When TaNb2CN2 (space group P3m1) is calculated with PBEsol, the average DOS within approximately ±0.4 eV of the Fermi level is 0.381 states/eV per atom. We ran TPSS on the (110) surface of HZO (space group I4$_1$/a) (3.6 Å thick film) and found that its theoretical lowest direct band-gap energy E$_{dir}$ is 3.899 eV. We ran PBEsol on TiNiGe$_2$ (space group Pmn2$_1$) and found that its ΔE$_f$ is -0.4 eV/atom. We ran r2SCAN on GaAl3As4 (space group Pm) and found that its bulk modulus is 76 GPa. We ran PW91 on the (100) surface of Cs2Se3 (space group Cmc21) (12.2 Å film) and found that its theoretical lowest direct band-gap energy E$_{dir}$ is 0.902 eV. When the (100) surface of rubidium germanium chloride (space group P2$_1$/m) (10.9 Å thick film) is calculated with PBEsol, the electron affinity χ is 2.2 eV. We ran revPBE+D3(BJ) on the (11-20) surface of In2Ga2AlP5 (space group R3m) (6.0 Å film) and found that its electron affinity χ is 4.7 eV. When a neutral N vacancy (site 4 of 8) in SiGe5N8 (space group Pm) (28-atom cell) is calculated with vdW-DF-cx, the theoretical widest DOS gap near the Fermi level E$_F$ is 0.598 eV and the theoretical HOMO-LUMO energy gap ΔE$_{HL}$ is 0.000 eV. When β-tin nitride (space group P6$_3$/m) is calculated with r2SCAN+rVV10, the theoretical widest DOS gap near the Fermi level E$_F$ is 0.248 eV and the theoretical HOMO-LUMO energy gap ΔE$_{HL}$ is 0.248 eV. In the lab, Sn3N4 (Fd-3m) shows a band gap of 1.6 eV (powder, soft X-ray absorption and emission spectroscopy). When Ge7Si3 (space group R3m) is calculated with SCAN, the theoretical widest DOS gap near the Fermi level E$_F$ is 0.557 eV and the theoretical HOMO-LUMO energy gap ΔE$_{HL}$ is 0.557 eV. When an atomically thin sheet of antimony triselenide (space group Pnma) (1L nanosheet) is calculated with PBE+rVV10L, the E$_{vac}$ − E$_{VBM}$ is 5.2 eV. Experimentally, Sb2Se3 (orthorhombic, Pbnm setting, Pnma) has an ionisation energy of 5.13 eV ((100) face, XPS valence band edge and secondary electron cut-off). We ran PBEsol on RhCo (space group P63/mmc) and found that its v$_L$ (polycrystal) is 5.914 km s⁻¹, its v$_t$ (polycrystal) is 3.266 km s⁻¹ and its θ$_D$^el is 470.1 K.